Task: estimate the PET-OMat-S (machine-learned potential) result for MoWP₂As₂ [No. 8].
Answer: formation energy -0.28 eV/atom

Q: What does LDA give for Ni₂PtCo₃Fe₂ [No. 25]?
A: The magnetic moment is 1.45 μB/atom.

Task: estimate the MACE-MPA-0 (machine-learned potential) result for MoWSi₃C₅ [No. 160] (-3% biaxial strain in the (0001) plane).
Answer: energy relative to the unstrained cell 23.08 meV/atom and mean in-plane stress, positive in tension -11.63 GPa

Task: estimate the SevenNet-0 (machine-learned potential) result for YIrAgAl5 [C2/m] (+2% uniaxial strain along [010], other dimensions held).
Answer: energy relative to the unstrained cell 3.127 meV/atom and uniaxial stress, positive in tension 2.580 GPa

Q: What does r2SCAN give for Cs₃Bi (cesium bismuthide) [No. 194]?
A: The density is 4.272 g/cm³, the mean distance to the nearest neighbour is 3.939 Å, the lattice constant a is 6.757 Å, the lattice constant c is 11.95 Å and the mean distance from the Cs site to its first shell of neighbours is 4.282 Å.
When Cs3Bi (phase not stated) is measured, the density is 5 g/cm³ (X-ray density).

Q: What does r2SCAN give for LiAlSe₂ (lithium aluminum selenide) [No. 122] (-1.6% uniaxial strain along [100])?
A: The volume is 23.0 Å³/atom.

Task: estimate the r2SCAN+D3(BJ) result for C₆Br₄S₄ [No. 14].
Answer: electron effective mass 1.65 m_e

Task: estimate the LDA result for FeCo2Ga [P4/mmm].
Answer: elastic constant C12 112.4 GPa, elastic constant C13 207.6 GPa, elastic constant C33 252.9 GPa, elastic constant C44 152.1 GPa, largest spin moment on one atom 2.647 μB and orbital moment of the most magnetic element 0.058 μB

Q: What does MVS give for coesite (silica) [No. 15]?
A: The onset of strong absorption (10 per μm) is 8.879 eV, the reflectance at 589 nm is 4.745 %, the refractive index at 589 nm is 1.557, the extinction coefficient at 589 nm is 0.000, the refractive index at 193 nm is 1.673 and the extinction coefficient at 193 nm is 0.000.
In the lab, it shows a refractive index of 1.52 (moganite, at 589 nm, mean index).

Q: What does LDA give for WHfCSi [No. 160] (at 5 GPa)?
A: The computed band gap is 0.00 eV.

Task: estimate the r2SCAN result for Ni₂PtFeCo₂ [No. 99].
Answer: reflectance at 589 nm 64.81 %, refractive index at 589 nm 2.999, extinction coefficient at 589 nm 4.254, refractive index at 193 nm 1.292 and extinction coefficient at 193 nm 1.846

Q: What does mBJ give for NbCsN₂ [No. 227]?
A: The median energy of the optical transitions is 4.606 eV.

Task: estimate the HSE06 result for SiSn [No. 164].
Answer: density 4.517 g/cm³, mean distance to the nearest neighbour 2.533 Å, lattice constant a 4.238 Å, lattice constant c 13.88 Å and mean distance from the Sn site to its 4 nearest neighbours 2.628 Å

Task: estimate the HSE06+D3(BJ) result for C₁₀H₁₁NTe [No. 2] (at 4 GPa).
Answer: computed smallest direct gap 3.436 eV

Task: estimate the optB88-vdW result for Hf₃Br₂Cl₄ [No. 156].
Answer: computed smallest direct gap 1.495 eV

Q: What does PBEsol give for AgC₅N₆H₃ [No. 14] (-1.2% uniaxial strain along [001])?
A: The volume is 10.8 Å³/atom.
Measurements on unstrained AgC5N6H3 (P21/c) find a volume of 10.72 Å³/atom (273 K, diffraction).

Task: estimate the PET-OMat-S (machine-learned potential) result for Nb5WCr4 [P4/mmm].
Answer: lowest optical phonon at the zone centre (negative if imaginary) 34.61 cm⁻¹

Q: What does PBEsol give for Al₃In₄P₄As₃ [No. 160] (at 1.5 GPa)?
A: The hole mass (harmonic mean over directions) is 0.226 m_e.

Q: What does r2SCAN+SOC give for ZnPd₃Sr₂Ge₄ [No. 115] (-1% uniaxial strain along [001])?
A: The volume is 19.8 Å³/atom.

Task: estimate the rSCAN result for ZrGe₂ (zirconium digermanide) [No. 180].
Answer: volume 18.0 Å³/atom
When ZrGe2 (Cmcm) is measured, the volume is 17.78 Å³/atom (diffraction).

Q: What does DD-r2SCANH give for RhRb₅SeO₂ [No. 123]?
A: The magnetic moment is 0.22 μB/atom.

Q: What does r2SCAN give for CdLi₄N₂ [No. 12]?
A: The computed band gap is 0.89 eV.

Task: estimate the PBEsol result for SnPdPtMn [No. 216] (at 4 GPa).
Answer: magnetic moment 1.01 μB/atom

Task: estimate the HSE06 result for AuInSc₂Se₄ [No. 10] (remark: doubtful: it includes the strain energy of another functional's geometry).
Answer: formation energy -1.14 eV/atom

Q: What does PET-OMat-S (machine-learned potential) give for TlBiS2 [R3m]?
A: The formation energy is -0.41 eV/atom.

Task: estimate the PBEsol result for NaAs₃O₄Br₂ [No. 38].
Answer: volume 15.6 Å³/atom

Task: estimate the r2SCAN+D4 result for C₄OS₅ [No. 7] (at 4 GPa).
Answer: electron effective mass 1.49 m_e

Q: What does rSCAN give for half-Heusler PtTiGe (+0.75% uniaxial strain along [110])?
A: The volume is 17.5 Å³/atom.

Q: What does LDA give for TiIr [P4/mmm] (+0.8% uniaxial strain along [110])?
A: The density of states within about 0.2 eV of the Fermi level is 1.019 states/eV per atom, the mean Fermi velocity is 4.174 10⁵ m/s, the energy relative to the unstrained cell is 0.668 meV/atom and the uniaxial stress, positive in tension is 1.629 GPa.

Q: What does LDA give for double perovskite BYNO (+2.4% biaxial strain in the (001) plane)?
A: The volume is 15.1 Å³/atom.
Measurements on unstrained Ba2YNbO6 (Fm-3m) find a volume of 14.99 Å³/atom (diffraction).

Q: What does r2SCAN give for CuS2O7 [P-1] (at 9 GPa)?
A: The longest distance from O to its first shell of neighbours is 1.636 Å and the change in volume is -16.63 %.

Q: What does PBEsol give for GaAl₂ScN₄ [No. 65]?
A: The electron effective mass is 0.52 m_e.